Calculated properties

[PBEsol] EuYRu4Al6 in P6/mmm, +0.75% shear strain between [1-100] and [0001]: total magnetic moment per atom = 0.60 μB per atom
[r2SCAN+rVV10] TiCrN2 in P4/mmm, +1.2% biaxial strain in the (110) plane: total magnetic moment per atom = 0.64 μB per atom
[PBEsol] Fe2PdPt in P4/mmm, (100) plane strained biaxially by -3%, remaining dimensions unchanged: total magnetic moment per atom = 1.59 μB per atom
[rev-vdW-DF2+U] Fe4O11Sr4 in Cmmm: total magnetic moment per atom = 0.95 μB per atom
[PBEsol] ordered Co2Si0.75Ge0.25 in Pm, spin-polarized, FM: total magnetic moment per atom = 0.23 μB per atom
[PBE] MgCu2-type Fe2Sc: total magnetic moment per atom = 0.90 μB per atom [measured: Fe2Sc (P63/mmc): saturation moment per atom = 0.7733 μB (powder, 4 K, magnetometry)]
[LAK] La2MoN2O2 in P-6m2: total magnetic moment per atom = 0.18 μB per atom
[PBE] AgCo2Cu2 in R-3m, (0001)-plane biaxial strain: +1.2%: total magnetic moment per atom = 0.67 μB per atom
[r2SCAN] CrF6LiRb2 in Fm-3m: total magnetic moment per atom = 0.30 μB per atom
[PW91] MnFe2 in Fmmm, +3% shear strain between [001] and [100]: total magnetic moment per atom = 1.78 μB per atom
[PBEsol] CoRuAl in F-43m: total magnetic moment per atom = 0.70 μB per atom
[LDA] HfMnO6Sr2 in I4/m: total magnetic moment per atom = 0.30 μB per atom
[LDA (VWN)] CrSe2, ultrathin sheet, uniaxial strain of +4% in the sheet plane, transverse to the shortest primitive vector, no Poisson relaxation: total magnetic moment per atom = 0.70 μB per atom
[AM05] C15 ZrMn2 in Fd-3m, spins ferromagnetic: total magnetic moment per atom = 0.48 μB per atom
[PBE+U] Ba2KO7V2 in I4mm: total magnetic moment per atom = 0.08 μB per atom
[PBE+U] AgFeVO4 in Imma: total magnetic moment per atom = 0.57 μB per atom